With HSE06@PBE, we obtain for wolframite-type MgWO4 (P2/c, monoclinic) a calculated Eg^dir of 5.136 eV. When it is measured, the band gap is 4.95 eV (77 K, excitation threshold of thermally stimulated luminescence).
Calculations on skutterudite CoP3 with PBEsol (remark: doubtful) yield a mean density of states in a window of roughly ±0.4 eV centred on EF of 0.052 states/eV per atom.
With PBEsol, we obtain for Si replacing As in tetragonal BaCu2PAs (I4mm, tetragonal) (site fraction 1/5) a mean density of states in a window of roughly ±0.4 eV centred on EF of 0.399 states/eV per atom.
Calculations on a sheet of alpha-SnO (P4/nmm) (1 layer) with PBE+D3(BJ) yield an ionization potential (IP) of 5.41 eV. As measured, SnO (P4/nmm) has an ionisation energy of 4.65 eV (film, p-type, measured in air, photoelectron spectroscopy in air).
Calculations on monoclinic YSc2N3 (P2/m, monoclinic) with PET-MAD-S 1.6 (machine-learned potential) yield a Voigt–Reuss–Hill shear modulus of 143.4 GPa and a modulus of elasticity (Hill average) of 336.2 GPa.
With r²SCAN, we obtain for the (100) facet of tetragonal LaIrSi3 (I4mm, tetragonal) (6.4 Å thick layer) a work function Φ of 4.03 eV.
With PBEsol, we obtain for the (001) facet of FeB-type TiSi (5.0 Å thick layer) an average nearest-neighbour interatomic distance of 2.455 Å, an extent of the slab's atomic coordinates along the surface normal of 4.315 Å and a shortest interatomic contact of 2.373 Å.
Calculations on the (001) facet of monoclinic TiMo (P21/m, monoclinic) (20.2 Å thick layer) with PBE yield a work function Φ of 3.41 eV.
With HSE06@PBE, we obtain for the (11-20) surface of Cd2SeTe (P3m1) (8.9 Å film) a calculated Eg of 2.23 eV.
With PBE, we obtain for orthorhombic ZrSi2 (Fddd, orthorhombic) a ΔEf of -0.57 eV/atom. In experiments on ZrSi2 (Cmcm), the formation enthalpy is -159 kJ/mol, or -0.551 eV/atom (298 K).
Calculations on the (110) facet of CsCl-type TiRu (10.8 Å thick layer) with PET-OMat-S (machine-learned potential) yield a surface energy σ of 2.52 J/m^2.
With LAK, we obtain for tetragonal Nb5W3C8 (I4/mmm, tetragonal) (remark: doubtful: it includes the strain energy of another functional's geometry) an excess enthalpy over a mechanical mixture of Fm-3m NbC and Fm-3m WC of -5.633 meV per atom.
Calculations on the (111) facet of cubic SrF2 (Fm-3m, cubic) (6.7 Å thick layer) with HSEsol yield a calculated Eg of 8.24 eV.
With PBEsol, we obtain for the (11-20) facet of rhombohedral InVC2 (R3m, rhombohedral) (8.5 Å thick layer) an electron affinity (EA) of 3.99 eV.
Calculations on the (100) surface of anatase TiO2 (I41/amd) (7.6 Å film) with PBE yield an ionization potential (IP) of 7.19 eV. As measured, TiO2 (anatase, I41/amd) has an ionisation energy of 7.3 eV (valence band maximum relative to vacuum).
Calculations on the (110) surface of Mn2ZnAl (P4/mmm) (5.8 Å film) with PBEsol yield an average nearest-neighbour interatomic distance of 2.558 Å, an extent of the slab's atomic coordinates along the surface normal of 4.040 Å and a shortest interatomic contact of 2.533 Å.
With PBE, we obtain for Pb substituting for Ga in zinc-blende GaN (F-43m) (1 in 16) (remark: doubtful) a total spin magnetic moment of the cell of 0.593 μB and a largest local magnetic moment (spin contribution) of 0.082 μB.
Calculations on the (100) facet of orthorhombic BaSrBi (Imm2, orthorhombic) (5.1 Å thick layer) with PBEsol yield an ionization potential (IP) of 2.19 eV.
With PBE+D3, we obtain for the (10-10) surface of 2H-SiC (P63mc) (5.4 Å film, hydrogen-capped) an ionization potential (IP) of 5.06 eV.
With r²SCAN+D3(BJ), we obtain for a freestanding sheet of monoclinic TaMoS4 (C2/m, monoclinic) (1 layer thick) an average nearest-neighbour interatomic distance of 2.425 Å, a thickness t measured between outermost atomic centres of 3.107 Å, a cell length a of 3.266 Å and a b lattice parameter of 5.664 Å.
Calculations on the (100) facet of tetragonal CeRuPO (P4/nmm, tetragonal) (6.0 Å thick layer) with PBEsol yield a spin polarization near the Fermi level of 59.97 % and a largest local magnetic moment (spin contribution) of 0.418 μB.
With PBEsol+U, we obtain for La replacing Sr in cubic perovskite SrTiO3 (14.3% La doping) a calculated largest Eg near the Fermi energy of 2.421 eV and a calculated occupied-unoccupied gap of 0.000 eV. As measured, undoped SrTiO3 (cubic perovskite, Pm-3m) has a band gap of 3.2 eV.
With revPBE, we obtain for BaSrTi2O6 (R3m) a max. Γ phonon freq. (computed cell) of 766.7 cm^-1.
Calculations on the (110) surface of tetragonal BaO2 (I4/mmm) (16.0 Å film) with WC yield an electron affinity (EA) of 1.03 eV.
With PBEsol, we obtain for neutral O in an interstitial position in tetragonal Pb2F2ClBr (P4mm, tetragonal) (supercell of 24 atoms) a calculated largest Eg near the Fermi energy of 2.583 eV and a calculated occupied-unoccupied gap of 2.583 eV.
Calculations on the (110) facet of zincblende InP (F-43m, cubic) (4.2 Å thick layer) with PBE yield a calculated Eg of 1.82 eV. Experimentally, bulk InP (cubic (-43m), F-43m) has a band gap of 1.35 eV.
Calculations on F substituting for O in stishovite (SiO2) (P42/mnm) (1 in 16) with PBEsol yield a cell length a of 4.258 Å, a c lattice constant of 2.722 Å, a doped-site bond distance d_avg, averaged over the 3 nearest neighbours of 1.969 Å and a change in cell volume per atom of 4.522 %.
Calculations on zircon-type LuVO4 (I41/amd) with HSE06 yield a calculated largest Eg near the Fermi energy of 4.479 eV and a calculated occupied-unoccupied gap of 4.479 eV. When it is measured, the band gap is 3.87 eV (luminescence excitation spectra).
Calculations on trigonal VS2 (P-3m1, trigonal) with r²SCAN+D3(BJ) yield a mean density of states in a window of roughly ±0.2 eV centred on EF of 0.728 states/eV per atom and a Fermi-surface average of vF of 3.109 10⁵ m/s.
With PBEsol, we obtain for simple cubic Si a mean density of states in a window of roughly ±0.4 eV centred on EF of 0.468 states/eV per atom.
Calculations on the (001) facet of pseudobrookite Fe2TiO5 (5.1 Å thick layer) with PBE (remark: not the ground state) yield an average nearest-neighbour interatomic distance of 1.838 Å, an extent of the slab's atomic coordinates along the surface normal of 2.890 Å and a shortest interatomic contact of 1.782 Å.
Calculations on a freestanding sheet of monoclinic CaCdCl4 (C2/m, monoclinic) (1 layer thick) with PBEsol+D3(BJ) yield a calculated Eg of 4.02 eV.